* In2Ga2PAs3 (Pm): PET-OMat-S (machine-learned potential) lowest optical phonon at the zone centre (negative if imaginary) 47.93 cm⁻¹
* HfSnS2Se2 (P3m1), (0001)-plane biaxial strain: -4.5%: GLLB-SC hole mass (harmonic mean over directions) 0.384 m_e
* cubic ScN: rev-vdW-DF2 volume 11 Å³ per atom [measured: volume = 10.94 Å³/atom (diffraction)]
* 24R-SiC (R3m), -1.2% biaxial strain in the (0001) plane: DFT-PBE strain normal to the (0001) plane 0.236 %
* Al4SbPAs2 (Pm): DFT (r2SCAN) volume 24 Å³ per atom
* Ni2Pt2GeSi3 (Pm), under an applied pressure of 2.5 GPa: DFT-PBE density of states within about 0.4 eV of the Fermi level 0.293 states/eV per atom
* ordered In0.8Ga0.2P (Cm), (010)-plane biaxial strain: -1.5%: DFT (LDA) hole mass (harmonic mean over directions) 0.162 m_e, energy relative to the unstrained cell 4.985 meV/atom, mean in-plane stress, positive in tension -2.219 GPa
* HfGeTi2O8 (Pmm2), (001)-plane biaxial strain: -1%: rev-vdW-DF2 hole mass (harmonic mean over directions) 2.136 m_e
* Fe2OF3 (Cmcm): SCAN (remark: not the ground state; doubtful) density of states within about 0.4 eV of the Fermi level 0.526 states/eV per atom, spin polarisation near the Fermi level -99.97 %
* SrPbZrRuO6 (Pmmm), at the lattice parameters of BaSrZrRuO6: DFT-PBEsol (remark: doubtful) density of states within about 0.2 eV of the Fermi level 0.323 states/eV per atom, spin polarisation near the Fermi level -22.67 %, largest spin moment on one atom 1.215 μB
* B2 MnAu (Pm-3m), (111)-plane biaxial strain: -3%: AM05 density of states within about 0.4 eV of the Fermi level 0.588 states/eV per atom
* HfMoN2 (P-6m2): DFT-PBE lattice constant a 3.005 Å, lattice constant c 5.564 Å, density 11.54 g/cm³, mean distance to the nearest neighbour 2.202 Å
* HfNb2TiO8 (Cmm2), +1.5% uniaxial deformation along [001]: DFT (LDA) density of states within about 0.4 eV of the Fermi level 0.557 states/eV per atom, largest spin moment on one atom 0.000 μB
* Ga3P2As (P3m1), under an applied pressure of 6 GPa: GFN1-xTB (tight binding) volume 21 Å³ per atom
* ScGaP (P-62m): PET-OMat-S (machine-learned potential) volume 17 Å³ per atom
* In8Te4Se3S, ultrathin sheet, both in-plane lattice constants changed by +3%: DFT-PBE (remark: doubtful) electron affinity 4.5 eV
* ordered Zr0.5Hf0.5O2 (P-4m2), (001)-plane biaxial strain: +2%: rev-vdW-DF2 energy relative to the unstrained cell 15.73 meV/atom, mean in-plane stress, positive in tension 10.95 GPa
* HfZrSiO6 (P3m1), on the lattice of HfZrTiO6: GW (G0W0@PBE) calculated smallest direct gap 3.769 eV
* WMoSe2Te2 (P-6m2), +1.5% uniaxial deformation along [1-100]: LAK hole mass (harmonic mean over directions) 0.999 m_e
* In2Al2N3Sb (P3m1), under an applied pressure of 1 GPa: DFT (LDA) calculated band gap 0.0 eV
* Nd2MnO4 (I4/mmm): LDA+U (remark: doubtful: the cells may be in different spin or electronic states, so their differences needn't come from the stated change) net magnetic moment 1.4 μB per atom
* Cu6Ir3Pt (P-6m2): PW91 density of states within about 0.2 eV of the Fermi level 0.936 states/eV per atom
* ReAl6 (Cmcm): DFT (LDA) calculated band gap 0.0 eV [measured: band gap = 0 eV (a metal, no gap)]
* Ru2PtAgAl4 (R-3m): DFT (LDA) formation energy -0.6 eV per atom
* SnAl4 (R-3m): PET-OMat-S (machine-learned potential) volume 19 Å³ per atom
* SnPbZrTiO6 (Imm2), (001)-plane biaxial strain: +2.4%: DFT (r2SCAN) calculated smallest direct gap 2.238 eV
* lonsdaleite Ge: DFT-PBEsol shear modulus (Hill average) 46.15 GPa, Young's modulus (Hill average) 112.4 GPa, elastic constant C11 137.9 GPa, elastic constant C12 37.74 GPa, elastic constant C13 25.47 GPa, elastic constant C33 145.0 GPa [measured: Ge (Fd-3m): shear modulus = 52 GPa (300 K), Young's modulus = 128 GPa]
* MgHf2O5 (Cmcm): DFT-PBEsol (remark: doubtful) hole mass (harmonic mean over directions) 1.032 m_e
* ScInO2Se (P2/m): DFT (LDA) volume 16 Å³ per atom
* YAlO3 (R-3c): revPBE (remark: doubtful: it includes the strain energy of another functional's geometry) formation energy -3.3 eV per atom [measured: YAlO3 (perovskite, Pnma): formation enthalpy = -1813.4 kJ/mol (298 K)]
* TaNbC (P3m1): DFT-PBEsol density of states within about 0.2 eV of the Fermi level 0.308 states/eV per atom, mean Fermi velocity 3.436 10⁵ m/s, Drude plasma energy (mean over directions) 3.004 eV, Drude plasma energy (in the basal plane) 2.908 eV, resistivity times mean free path, ρλ (mean over directions) 26.79 10⁻¹⁶ Ω m², resistivity times mean free path, ρλ (in the basal plane) 28.26 10⁻¹⁶ Ω m²
* TiNb3Li4 (Im-3m), (111) in-plane biaxial strain of -3%, no out-of-plane cell relaxation: DFT (LDA) density of states within about 0.2 eV of the Fermi level 0.515 states/eV per atom, energy relative to the unstrained cell 19.93 meV/atom, mean in-plane stress, positive in tension -7.489 GPa